| formula | symmetry | system | method | remark | result | expt. |
|---|---|---|---|---|---|---|
| Cd2ZnHgS2Se2 | Pm | 1 + 1 superlattice | PBEsol | doubtful: it includes the strain energy of another functional's geometry | energy of formation -0.47 eV/atom | - |
| Ni2PtSi | Pmm2 | - | PBEsol | doubtful: it includes the strain energy of another functional's geometry | energy of formation -0.37 eV/atom | - |
| tetragonal Hf2GeSiS2 | P-4m2 | - | PET-OMat-S (machine-learned potential) | - | volume 17.1 Å³/atom | - |
| monoclinic InGaAl2P4 | Pm | 1 + 1 superlattice | TASK | - | calculated band gap 2.11 eV | - |
| rhombohedral CuTaO3 | R-3c | - | PBE | - | hole mass (harmonic mean over directions) 3.132 m_e | - |
| anatase HfO2 | I41/amd | - | PBEsol | - | mean electron mass 0.58 m_e | - |
| trigonal Hg2MgZnS4 | P3m1 | 2 + 2 superlattice | PBEsol | - | volume 23.1 Å³/atom | - |
| Ti2AlN | P63/mmc | - | PBEsol | - | energy of formation -1.30 eV/atom | - |
| TaS2 | - | nanosheet, two layers, parallel, S over S | PBE | - | density of states within about 0.2 eV of the Fermi level 0.488 states/eV per atom | - |
| LiAg3 | I4/mmm | - | LDA | - | density of states within about 0.4 eV of the Fermi level 0.283 states/eV per atom | - |
| tetragonal Ag2Li4BiSb | P4/mmm | 1 + 1 superlattice | AM05 | - | calculated band gap 0.00 eV | - |
| orthorhombic In2GaAlAs2P2 | Pmm2 | 3 + 3 superlattice | LDA | - | mean electron mass 0.07 m_e | - |
| Li2BrCl | R-3m | 2 + 2 superlattice | PET-MAD-S 1.6 (machine-learned potential) | - | volume 18.6 Å³/atom | - |
| PbHgTe2 | - | sheet | r2SCAN+rVV10 | doubtful: it includes the strain energy of another functional's geometry | energy of formation -0.07 eV/atom | - |
| trigonal ordered InSb0.5As0.5 | P3m1 | 1 + 1 superlattice | PBE | - | volume 33.0 Å³/atom | - |
| cubic CsPbBr3 | Pm-3m | - | r2SCAN | - | volume 41.4 Å³/atom | volume 40.45 Å³/atom (diffraction) |
| orthorhombic CoCuGaAs | Pmn2_1 | - | r2SCAN | doubtful: it includes the strain energy of another functional's geometry | energy of formation -0.07 eV/atom | - |
| Bi3N4 | - | nanosheet, two layers, turned 180°, N over N | PBE | - | work function 6.35 eV | - |
| trigonal AuCu2 | P-3m1 | - | PBEsol | - | energy of formation 0.06 eV/atom | - |
| orthorhombic ordered Ba0.5Sr0.5O2 | Amm2 | 1 + 1 superlattice | SevenNet-0 (machine-learned potential) | - | volume 20.1 Å³/atom | - |
| MoSeTe | - | sheet | revPBE | doubtful: it includes the strain energy of another functional's geometry | energy of formation -0.45 eV/atom | - |
| trigonal Pd2Ni2SeSTe2 | P3m1 | 1 + 1 superlattice | PBE | - | density of states within about 0.4 eV of the Fermi level 0.611 states/eV per atom | - |
| tetragonal Sc2AlGaN4 | P4/mmm | 2 + 2 superlattice | SevenNet-0 (machine-learned potential) | - | volume 10.4 Å³/atom | - |
| orthorhombic PdPtGeSi | Pmn2_1 | 2 + 2 superlattice | PBEsol | - | density of states within about 0.4 eV of the Fermi level 0.259 states/eV per atom | - |
| VNbO4 | I-4m2 | - | r2SCAN | - | net moment 0.33 μB/atom | - |
| orthorhombic Y2HfTiC8 | Pmmm | 1 + 1 superlattice | PBE | - | density of states within about 0.4 eV of the Fermi level 0.227 states/eV per atom | - |
| A15 Mo3Pt | Pm-3n | - | PBEsol | doubtful: it includes the strain energy of another functional's geometry | energy of formation -0.11 eV/atom | - |
| trigonal LaYO3 | P3m1 | 1 + 1 superlattice | PBEsol | - | static permittivity 21.7 | LaYO3 (Pnma): static permittivity 29 (film, La2O3 and Y2O3 combined 1:1) |
| Ca4P2O | I4/mmm | - | PBEsol | - | energy of formation -1.73 eV/atom | - |
| Co2Pd2GeSi3 | Pm | - | PW91 | doubtful: it includes the strain energy of another functional's geometry | energy of formation -0.46 eV/atom | - |
| ZrS2 | - | nanosheet, two layers, parallel, S over S | LDA | - | binding energy of the two layers 0.110 J/m² | - |
| rhombohedral Mg4S2TeSe | R3m | 2 + 2 superlattice | PBEsol | - | mean electron mass 0.22 m_e | - |